[PBEsol] AlAuSn₂ (space group P-3m1): formation energy = -0.12 eV per atom
[PET-OMat-S (machine-learned potential)] ordered Ga₀.₅Al₀.₅P₀.₅Sb₀.₅ (space group R3m): formation energy = -0.28 eV per atom
[MACE-MPA-0 (machine-learned potential)] ordered In₀.₅Ga₀.₂₅Al₀.₂₅As (space group Pm): formation energy = -0.31 eV per atom
[PET-MAD-S 1.6 (machine-learned potential)] NbSSe (space group P6₃mc), two-dimensional crystal, 1L (remark: doubtful: it includes the strain energy of another functional's geometry): formation energy = -1.08 eV per atom
[PET-MAD-S 1.6 (machine-learned potential)] Au₄La₃Sn₄ (space group Immm): formation energy = -0.79 eV per atom
[PBE] GeHfO₈SiSn (space group P-1): formation energy = -2.18 eV per atom
[MACE-MPA-0 (machine-learned potential)] SrPbGe2O6 (space group P4/mmm): formation energy = -1.89 eV per atom
[MACE-MPA-0 (machine-learned potential)] MgO₅Sn₂ (space group Cmcm): formation energy = -2.06 eV per atom
[MACE-MPA-0 (machine-learned potential)] orthorhombic palladium disulfide (remark: doubtful: it includes the strain energy of another functional's geometry): formation energy = -0.25 eV per atom [lab value: formation enthalpy = -81 kJ/mol (298 K, thermochemical tables)]
[WC] YScNb2O8 (space group P2) (remark: doubtful: it includes the strain energy of another functional's geometry): formation energy = -3.21 eV per atom
[PBEsol] CuNi₂Te₄ (space group Fd-3m) (remark: doubtful): formation energy = -0.14 eV per atom
[r²SCAN] Si3GeO8 (space group P2): formation energy = -2.59 eV per atom
[r²SCAN+D3(BJ)-ATM] AsF₂H₈P (space group Cm) (remark: doubtful: it includes the strain energy of another functional's geometry): formation energy = -0.48 eV per atom
[PBE] Fe₂Mn₂Ni₃Pt₉ (space group I4/mmm): formation energy = -0.27 eV per atom
[SevenNet-0 (machine-learned potential)] Ni₂Pt₂RhRu (space group C2): formation energy = 0.02 eV per atom
[PBE] Pb₆SSe₅ (space group C2/m): formation energy = -0.56 eV per atom
[PBE] Ti2CrN3 (space group Immm): formation energy = -1.31 eV per atom
[PBEsol] W14TaMo (space group I-42m): formation energy = 0.07 eV per atom
[PBEsol] HfTiSi2 (space group P21/m) (remark: doubtful: it includes the strain energy of another functional's geometry): formation energy = -0.85 eV per atom
[MACE-MPA-0 (machine-learned potential)] zinc-blende BP (space group F-43m): formation energy = -0.41 eV per atom [lab value: formation enthalpy = -115 kJ/mol (give or take 0.024, from β-rhombohedral boron and white phosphorus, at 298 K, by fluorine combustion calorimetry)]
[PBE+D4] theta-alumina (remark: doubtful: it includes the strain energy of another functional's geometry): formation energy = -3.11 eV per atom [lab value: Al2O3 (α, R-3c): formation enthalpy = -400.4 kcal/mol (298.16 K)]
[r²SCAN] B20 CoSi (space group P213) (remark: doubtful: it includes the strain energy of another functional's geometry): formation energy = -0.48 eV per atom [lab value: formation enthalpy = -100.4 kJ/mol, or -0.5203 eV/atom (298 K)]
[PBE] half-Heusler NiSbZn (remark: doubtful: it includes the strain energy of another functional's geometry): formation energy = -0.08 eV per atom
[PBE] ordered W₀.₇₅Mo₀.₂₅Te₁.₇₅Se₀.₂₅ (space group Pm) (remark: doubtful: it includes the strain energy of another functional's geometry): formation energy = -0.12 eV per atom